- Ni$_6$Pt$_2$LaCaB$_2$ in P6/mmm, No. 191, +2% equibiaxial strain in (0001): PET-OMat-S (machine-learned potential) elastic strain energy 8.724 meV per atom, direction-averaged in-plane stress σ$_{ip}$ (positive for tension) 4.932 GPa
- HfO2 in Pmn21: LDA computed E$_g$ 3.65 eV; vs experiment: HfO2 (P21/c): band gap = 5.9 eV
- post-aragonite CaCO3 in Pmmn, at 2 GPa: LDA (remark: doubtful) CBM effective mass 1.88 m₀
- MoLu$_6$O$_{12}$ in R-3, No. 148, lattice parameters set to Sc$_6$MoO$_{12}$ values: HSE computed smallest direct gap 3.470 eV, arithmetic mean of the Voigt and Reuss shear moduli 93.08 GPa, VRH Young's modulus 250.6 GPa, elastic constant C$_{11}$ 403.7 GPa, elastic constant C$_{12}$ 248.4 GPa, elastic constant C$_{13}$ 179.4 GPa
- MgAl2O4 spinel in Fd-3m, +0.75% uniaxial strain along [111]: HSE06+BSE R at 589 nm 7.832 %, index of refraction at 589 nm 1.777; vs experiment: unstrained MgAl2O4 (spinel, Fd-3m): refractive index = 1.72 (visible light)
- AuCaSb in P6$_3$mc, No. 186, +1.6% equibiaxial strain in (10-10): GGA-PBEsol volume 24.1 Å³/atom; vs experiment: unstrained AuCaSb (P63/mmc): volume = 23.85 Å³/atom (diffraction)
- ZnLi$_2$GeS$_4$ in Pmn2$_1$, No. 31: r²SCAN volume 19.9 Å³/atom; vs experiment: ZnLi2GeS4 (Pc): volume = 19.84 Å³/atom (296 K, diffraction)
- Cd$_2$SeTe in Pmmn, No. 59: r2SCAN+rVV10 density 7.045 g/cm3, mean NN distance 2.822 angstrom, length of lattice vector a 4.154 angstrom, b lattice parameter 4.163 angstrom, unit cell dimension c 11.76 angstrom, ⟨d$_{NN}$⟩ (Cd site, 3-fold coordination) 2.892 angstrom
- Ni$_2$Mn in C2/m, No. 12: MEAM (force field) bulk modulus B$_0$ 179 GPa
- CuScSeTe in R3m: PET-OMat-S (machine-learned potential) ΔE$_f$ -0.78 eV atom⁻¹
- CTe$_2$ in P4$_2$/mnm, No. 136, at p = 0.5 GPa: rVV10 (remark: doubtful: the gap is so narrow that the bands may be inverted) hole eff. mass (directional harmonic avg.) 0.380 m₀
- Ni$_2$CoTiGe$_2$ in P4mm, No. 99: PET-OMat-S (machine-learned potential) elastic constant C$_{44}$ 24.81 GPa, Poisson's ratio ν$_H$ in the Hill approximation 0.373, speed of sound (longitudinal, polycrystalline) 5.037 km/s, transverse sound velocity v$_t$ of the polycrystalline aggregate 2.269 km/s, Debye temperature (elastic) 320.8 K